orthorhombic W3MoSe4Te4 in Pmm2, As atom occupying a Te lattice site (next to 1 Mo and 2 W), on 1 of 8 sublattice sites by LDA (remark: doubtful: it includes the strain energy of another functional's geometry) -> substitution energy 0.66 eV
IrNiGe2 in P21/m by PBEsol -> unit cell dimension a 5.265 Å, lattice constant b 3.603 Å, cell parameter along the c axis 6.101 Å, crystal density 11.37 g cm⁻³, mean distance to the closest neighbouring atom 2.407 Å, conventional unit cell angle β 90.06 degrees
InAlPAs in R3m by PBE -> volume 24.9 Å³/atom
Heusler Co2MnSi(110) surface, thickness t = 3.9 Å by PBEsol -> density of states within about 0.2 eV of the Fermi energy 0.899 states/eV per atom, spin polarization near the Fermi level 9.12 %, largest single-site spin moment (m_max) 3.287 μ_B
orthorhombic SnGeSi2O8 in Cmm2 by HSE06@PBE -> theoretical widest DOS gap near the Fermi level E_F 4.361 eV, theoretical energy of the lowest unoccupied state relative to the highest occupied state 4.361 eV
Ta2Nb3N5 in Amm2 by r2SCAN -> density of states within about 0.4 eV of the Fermi energy 0.077 states/eV per atom
monoclinic Bi2Sb4Se3Te6 in C2/m, isolated sheet, number of layers: 1 by r2SCAN -> reciprocal of the direction-averaged inverse hole effective mass 0.473 mₑ
cubic AlN in Fm-3m, Ga atom occupying an Al lattice site, on 1 of 16 sublattice sites by rSCAN -> theoretical widest DOS gap near the Fermi level E_F 4.416 eV, theoretical energy of the lowest unoccupied state relative to the highest occupied state 4.416 eV [observed: undoped AlN (wurtzite, P63mc): band gap = 6.28 eV (300 K)]
hcp Sc by PBE -> unit cell dimension a 3.321 Å, cell parameter along the c axis 5.162 Å, crystal density 3.029 g cm⁻³, mean distance to the closest neighbouring atom 3.215 Å, shortest interatomic contact 3.215 Å [observed: a = 3.309, c = 5.273 Å, density = 2.99 g/cm³ (hexagonal, 298 K)]
monoclinic SrCrO4(001) surface in P21/c, thickness t = 3.4 Å by PET-MAD-S 1.6 (machine-learned potential) -> E_surf 0.41 J m⁻²
orthorhombic SnGe3 in Fmm2 by r2SCAN -> density of states within about 0.4 eV of the Fermi energy 0.062 states/eV per atom
monoclinic Ga2Al3Sb5(010) surface in Cm, thickness t = 6.6 Å by HSE06@PBE -> CBM depth below vacuum 4.48 eV
rhombohedral GeSb2Se4 in R3m, isolated sheet, number of layers: 1 by HSE06 (remark: doubtful) -> ionization potential 4.99 eV
VMoN2 in P63/mmc, (10-10) surface, 12.1 Å film by LDA -> density of states within about 0.2 eV of the Fermi energy 0.476 states/eV per atom
β-Ge3N4(0001) surface in P63/m, thickness t = 4.6 Å by PBE+D3 -> E_surf 2.18 J m⁻²
hexagonal ZnSe(10-10) surface, thickness t = 3.5 Å by PBEsol (remark: doubtful: it includes the strain energy of another functional's geometry) -> E_surf 0.31 J m⁻² [observed: ZnSe (F-43m): surface energy = 0.6 J/m² ((110) face, fracture energy, fracture experiments)]
orthorhombic Ti4W2NbMoSi8 in Amm2 by r2SCAN -> volume 14.8 Å³/atom
monoclinic In3AlGaN2As3(010) surface in Cm, thickness t = 7.8 Å by PBE+D3 -> CBM depth below vacuum 4.29 eV
monoclinic In2Al2S5O(100) surface in C2, thickness t = 9.1 Å by r2SCAN -> E_surf 0.49 J m⁻²
monoclinic In4AlP2As3(100) surface in C2, thickness t = 9.4 Å by PBEsol -> CBM depth below vacuum 3.55 eV
Ti3SeS2 in Cm, (010) surface, 9.8 Å film by RPBE (remark: doubtful: it includes the strain energy of another functional's geometry) -> E_surf 1.34 J m⁻²
InAlN2 in P3m1, S substituting for N (next to 4 In), 25% S by PBEsol (remark: doubtful) -> net spin magnetisation per cell 0.252 μ_B, largest single-site spin moment (m_max) 0.047 μ_B
Pb5S4Se in R-3m, (11-20) surface, 8.6 Å film by PBE -> E_surf 0.24 J m⁻²
tetragonal Ga2AlN3 in I-4m2, neutral vacant Al site, pure-element reservoirs, 30-atom supercell by PBEsol -> formation energy 9.32 eV
Li2FeNi3O8 in R-3m by PBE (remark: doubtful) -> formation energy from the elements -1.31 eV/atom
Ti2Mo3 in C2/m, (100) surface, 19.0 Å film by PBEsol -> theoretical band gap 0.00 eV
hexagonal MoN in P63/mmc by PBE -> unit cell dimension a 2.859 Å, cell parameter along the c axis 11.40 Å, crystal density 9.050 g cm⁻³, mean distance to the closest neighbouring atom 2.165 Å, shortest interatomic contact 2.148 Å [observed: MoN (hexagonal): density = 9.18 g/cm³ (theoretical (full) density)]
reidite (ZrSiO4) in I41/a, (001) face, thickness t = 8.0 Å by LDA -> theoretical band gap 4.00 eV [observed: bulk ZrSiO4 (body-centred tetragonal, I41/amd): band gap = 6.5 eV (approximate experimental value)]
tetragonal In4P2AsSb in P-42m, Te atom occupying a Sb lattice site, on 1 of 4 sublattice sites by PBEsol -> substitution energy 0.03 eV
trigonal GaAl2N3 in P3m1, Cd atom occupying a Ga lattice site, on 1 of 4 sublattice sites by PBEsol (remark: doubtful) -> net spin magnetisation per cell 0.997 μ_B
tetragonal K3NbO8 in I-42m, neutral vacant K site (8-fold site), supercell size: 24 atoms by r2SCAN -> net spin magnetisation per cell 0.999 μ_B, largest single-site spin moment (m_max) 0.108 μ_B
cubic Pt3Hg(111) surface in Pm-3m, thickness t = 9.2 Å by PBEsol -> density of states within about 0.2 eV of the Fermi energy 1.054 states/eV per atom